DFT results

compound	space group	system	functional	remark	result	lab value
scandium aluminate	I4/mcm, #140	P = 4 GPa	DFT-PBEsol	-	relative volume change -1.849 %	-
magnesium plumbide	Fm-3m, #225	+1.5% biaxial strain in (001), no Poisson relaxation	DFT-PBEsol	without LO-TO splitting	ω_max(Γ) 220 cm⁻¹	-
Mn3Co6Ga2Ge (manganese cobalt gallium germanide)	P-3m1, #164	-	MACE-MPA-0 (machine-learned potential)	-	elastic stiffness c44 78.64 GPa	-
MgCoAu	Amm2	-	DFT-PBEsol	-	magnetization M 0.49 μB/atom	-
intermetallic BaZrNi8Sn2	Cmmm, #65	-	MACE-MPA-0 (machine-learned potential)	-	V/N 15.8 Å3/atom	-
Cd3Se3O10	P21, #4	-4.5% biaxial strain in (010), no Poisson relaxation	DFT-PBEsol	doubtful	E_strained − E_unstrained 25.45 meV/atom	-
CsLuHf2O6	Amm2	at 1.5 GPa	B3LYP	-	calculated bandgap 5.93 eV	-
MoTaS3Se	P-6m2, #187	using the MoReS3Se cell parameters	PBE+D3(BJ)	-	magnetization M 0.04 μB/atom	-
zinc-blende ZnSe	F-43m	-0.75% biaxial strain in the (110) plane	rSCAN	-	V/N 22.5 Å3/atom	unstrained ZnSe (F-43m): volume 22.76 Å³/atom (diffraction)
intermetallic TaAl	P4/mmm, #123	+2% strain along the [001] axis, no transverse cell relaxation	PET-OMat-S (machine-learned potential)	-	wavenumber of the lowest-lying optical phonon at the Brillouin zone centre (negative if imaginary) 197.1 cm⁻¹	-
tungsten difluoride dioxide	Pmc21, #26	ε_biax = +2% in the (100) plane	rev-vdW-DF2	doubtful	d_max from W to its first coordination shell 2.200 Å	-
Ta5Ge3 (tantalum germanide)	I4/mcm, #140	ε_biax = -1% in the (001) plane	DFT-r2SCAN	-	unit-cell parameter a 6.564 Å; c 12.13 Å; mass density 14.27 g/cm³; mean distance to the closest neighbouring atom 2.618 Å; minimum first-shell distance around Ta 2.552 Å; d_max from Ta to its first coordination shell 3.142 Å	unstrained Ta5Ge3 (α, I4/mcm): a = 6.599, c = 12.01 Å
Co2AlSi2	P-3m1	-	DFT-PBE	-	density of states N(E) averaged over approximately EF ± 0.2 eV 0.290 states/eV per atom	-
intermetallic PdNiGaAg	Cm, #8	-	DFT-PBE	-	V/N 14.8 Å3/atom	-
PdNiGeSi	Pmn21	-	revPBE	-	V/N 14.7 Å3/atom	-
WCrO6 (tungsten chromium oxide)	-	two-dimensional crystal, using the WMoO6 cell parameters	DFT-PBEsol	doubtful	valence band maximum below the vacuum level 8.88 eV	-